Simulation summary

ZrIn$_{2}$S$_{3}$ (No. 11) / r2SCAN+rVV10 (remark: without LO-TO splitting) / highest phonon wavenumber at q = 0 (without LO–TO splitting) 326 cm^-1
FeGd$_{3}$O$_{6}$ (No. 36) / r2SCAN+U (remark: without LO-TO splitting) / highest phonon wavenumber at q = 0 (without LO–TO splitting) 656 cm^-1
NbCuO$_{3}$ (No. 14) / r2SCAN (remark: without LO-TO splitting) / highest phonon wavenumber at q = 0 (without LO–TO splitting) 806 cm^-1
MnGeO (No. 1) / r2SCAN (remark: has imaginary modes; without LO-TO splitting) / highest phonon wavenumber at q = 0 (without LO–TO splitting) 482 cm^-1
Cs2KMnF6 (I4/mmm) / r2SCAN+U (remark: without LO-TO splitting) / highest phonon wavenumber at q = 0 (without LO–TO splitting) 544 cm^-1
Pr5As2O10Cl (C2/m) / r2SCAN (remark: without LO-TO splitting) / highest phonon wavenumber at q = 0 (without LO–TO splitting) 753 cm^-1
Hf$_{2}$O$_{9}$As$_{2}$ (No. 12) / r2SCAN (remark: without LO-TO splitting) / highest phonon wavenumber at q = 0 (without LO–TO splitting) 988 cm^-1
Ca$_{2}$SF$_{2}$ (No. 164) / r2SCAN (remark: without LO-TO splitting) / highest phonon wavenumber at q = 0 (without LO–TO splitting) 331 cm^-1
AgI (silver iodide) (No. 216) / r2SCAN+rVV10 (remark: without LO-TO splitting) / highest phonon wavenumber at q = 0 (without LO–TO splitting) 104 cm^-1 [lab value: AgI (P63mc): highest zone-centre phonon 112 cm⁻¹ (nanostructure, Raman scattering)]
κ-CoMo$_{4}$Zr$_{9}$ / r2SCAN (remark: without LO-TO splitting) / highest phonon wavenumber at q = 0 (without LO–TO splitting) 245 cm^-1
KLiBeF4 (P63) / r2SCAN (remark: without LO-TO splitting) / highest phonon wavenumber at q = 0 (without LO–TO splitting) 874 cm^-1
C$_{4}$H$_{7}$N$_{8}$NaO$_{3}$ (No. 2) / r2SCAN+rVV10 (remark: without LO-TO splitting) / highest phonon wavenumber at q = 0 (without LO–TO splitting) 3767 cm^-1
PtCaAs (No. 109) / r2SCAN (remark: without LO-TO splitting) / highest phonon wavenumber at q = 0 (without LO–TO splitting) 247 cm^-1
RhAgRb$_{2}$Cl$_{6}$ (No. 225) / r2SCAN+rVV10 (remark: has imaginary modes; without LO-TO splitting) / highest phonon wavenumber at q = 0 (without LO–TO splitting) 325 cm^-1
IrHf$_{2}$ (No. 227) / r2SCAN (remark: has imaginary modes; without LO-TO splitting) / highest phonon wavenumber at q = 0 (without LO–TO splitting) 163 cm^-1
CeRb$_{3}$F$_{6}$ (No. 225) / r2SCAN+U (remark: has imaginary modes; without LO-TO splitting) / highest phonon wavenumber at q = 0 (without LO–TO splitting) 483 cm^-1